First-principles data

| Compound | Space group | System | Theory | Remark | Result | experiment |
|---|---|---|---|---|---|---|
| CoPt2Ni2Si4 | P3m1 | (11-20) surface, 3.9 Å film | vdW-DF2 | - | electron work function 4.78 eV | - |
| SnHgS₂ (tin mercury sulfide) | P-3m1, #164 | (11-20) face, 3.6 Å thick film | GLLB-SC | - | calculated VBM–CBM gap 2.58 eV | - |
| Br1 Cs5 H4 | C2/m, #12 | (110) face, 13.0 Å thick film | BEEF-vdW | - | ionization potential 3.28 eV | - |
| intermetallic MgPd₁₄In | P4/mmm, #123 | neutral B in an interstitial position, relative to the pure elements, supercell of 32 atoms | PET-OMat-S (machine-learned potential) | - | E_form -0.60 eV | - |
| Mg6 S1 Se5 | C2/m, #12 | - | N12 | - | isotropic shear modulus μ (Hill approximation) 46.31 GPa; aggregate Young's modulus Y (VRH) 112.8 GPa; Poisson's ratio (Hill) 0.217; vL (polycrystal) 5.598 km/s; transverse sound velocity vt of the polycrystalline aggregate 3.365 km/s; Debye temperature ΘD from the average sound velocity 412.5 K | - |
| Zr4Co7Ge6 | Im-3m | neutral Co-on-Zr antisite, 34-atom cell, from the pure elements | DFT-PBEsol | - | E_form 3.09 eV | - |
| CaMg2PBi | P3m1 | neutral Bi vacancy, 45-atom cell, from the pure elements | DFT-PBEsol | - | E_form 2.06 eV | - |
| Y2C electride | R-3m | (11-20) surface, 10.7 Å film | WC | - | density of states within about 0.2 eV of the Fermi energy 0.884 states/eV per atom | - |
| Br1 Cl1 Th1 | P2₁/m, #11 | Se incorporated on the Br sublattice, on 1 of 8 sublattice sites | HSE06+D3(BJ) | - | substitutional energy 0.76 eV | - |
| Cr8Rh | I4/mmm | - | PET-OMat-S (machine-learned potential) | without LO-TO splitting | highest-frequency Γ mode without LO–TO splitting 332 1/cm | - |
| intermetallic RuPt₅Ag₄Cu₄ | P1, #1 | - | DFT-HSE06 | - | heat of formation 0.00 eV/atom | - |
| LaNi2Si2 | P4/nmm | neutral La vacancy, 30-atom cell, from the pure elements | r2SCAN+rVV10 | - | E_form 4.93 eV | - |
| MgCu₄P₂ (magnesium copper phosphide) | P4₂/mnm, #136 | (001) face, 7.4 Å thick film | MACE-MPA-0 (machine-learned potential) | - | γ_surf 0.79 J/m2 | - |
| Al1 C2 Ge1 Mo4 | Amm2, #38 | - | DFT-r2SCAN | - | density of states within about 0.4 eV of the Fermi energy 0.567 states/eV per atom | - |
| Sr5CaO6 | C2/m | (010) surface, 5.4 Å film | DFT-r2SCAN | - | E_vac − E_CBM 1.35 eV | - |
| LaAu₃Ge (lanthanum gold germanide) | Cm, #8 | - | DFT-HSE06 | doubtful: it includes the strain energy of another functional's geometry | heat of formation -0.57 eV/atom | - |
| Mn4FePtNi4 | - | (110) film, about 9 Å thick (on the ordered crystal's own axes), with Co for the outermost Mn | DFT-PBEsol | - | total magnetic moment per atom 1.88 μB/atom | - |
| intermetallic RuPtAl₂ | P4/mmm, #123 | Pd incorporated on the Pt sublattice, on 1 of 8 sublattice sites | r2SCAN+rVV10 | - | substitutional energy 0.41 eV | - |
| La3Pt4Ge2 | C2/m | (010) surface, 4.3 Å film | DFT-HSE06 | - | calculated VBM–CBM gap 0.00 eV | - |
| intermetallic Mg₄RhNi | P4/mmm, #123 | neutral Mg-on-Rh antisite defect, supercell size: 24 atoms | DFT (LDA) | - | density of states within about 0.4 eV of the Fermi energy 0.435 states/eV per atom | - |
| Cu2 Ge1 Hg1 S2 Se2 | Fmm2, #42 | (110) face, 5.6 Å thick film | DFT-PBEsol | - | calculated smallest direct gap 0.828 eV | - |
| A15 Nb₃Au | - | - | OFR2 | - | mean atomic volume 17.4 A^3/atom | volume = 17.56 Å³/atom (diffraction) |
| Ag2CdSiS2Se2 | Fmm2 | - | PET-OMAD-S (machine-learned potential) | - | heat of formation -0.38 eV/atom | - |
| intermetallic LaIr₄Zn₈ | C2/m, #12 | In incorporated on the Zn sublattice (next to 4 Ir and 6 Zn), on 1 of 16 sublattice sites | DFT-PBEsol | - | substitutional energy 0.42 eV | - |
| Al1 As4 Ga3 In2 Sb2 | P1, #1 | - | TASK | - | orientationally averaged effective hole mass (harmonic average) 0.139 m_0 | - |
| intermetallic Ca₃Ga₅ | P2₁/m, #11 | Si incorporated on the Ga sublattice (site 1 of 3), on 1 of 20 sublattice sites | DFT-PBEsol | - | substitutional energy 0.00 eV | - |
| cryolite-type Na₃NiF₆ | - | - | DFT-HSE06 | - | a 5.423 Å; b lattice parameter 5.755 Å; cell length c 9.403 Å | a = 5.44, b = 5.67 Å (diffraction, on the paper's own axes) |
| Ag2 O3 Te1 | P2₁/c, #14 | (001) face, 7.2 Å thick film | HSE12s | - | calculated VBM–CBM gap 3.05 eV | - |
| intermetallic Fe₂Co₂Al₇ | C2/m, #12 | (100) face, 8.9 Å thick film | HSE03 | doubtful | degree of spin polarisation around EF 9.07 % | - |
| intermetallic Ca₆ZnGa | I4/mmm, #139 | (100) face, 7.8 Å thick film | DFT-HSE06 | doubtful: it includes the strain energy of another functional's geometry | γ_surf 0.56 J/m2 | - |
| ordered PbS₀.₇₅Se₀.₂₅ | Fmm2, #42 | neutral Pb self-interstitial, relative to the pure elements, supercell of 32 atoms | DFT-r2SCAN | doubtful: it includes the strain energy of another functional's geometry | E_form 3.23 eV | - |
| Zr2WSi2 | P4/mbm | - | DFT-PBEsol | - | density of states within about 0.4 eV of the Fermi energy 0.379 states/eV per atom; isotropic shear modulus μ (Hill approximation) 121.3 GPa; aggregate Young's modulus Y (VRH) 298.3 GPa; elastic modulus C13 117.2 GPa; elastic modulus C33 262.4 GPa; elastic modulus C44 145.8 GPa | - |